Compound	Space group	Functional	Remark	Formation energy from the elements [eV per atom]	expt.
δ-TiH<sub>2</sub>	Fm-3m	RPBE	doubtful: it includes the strain energy of another functional's geometry	-0.40	formation enthalpy -144.4 kJ/mol (powder, experimental value quoted from a compilation)
ZnPbSSe	P3m1	DFT (LDA)	-	-0.44	-
PbGeSi<sub>4</sub>	Imm2	PET-MAD-S 1.6 (machine-learned potential)	-	0.21	-
ordered Mg<sub>0.5</sub>Zn<sub>0.5</sub>S<sub>0.5</sub>Se<sub>0.5</sub>	P3m1	optB88-vdW	doubtful: it includes the strain energy of another functional's geometry	-1.13	-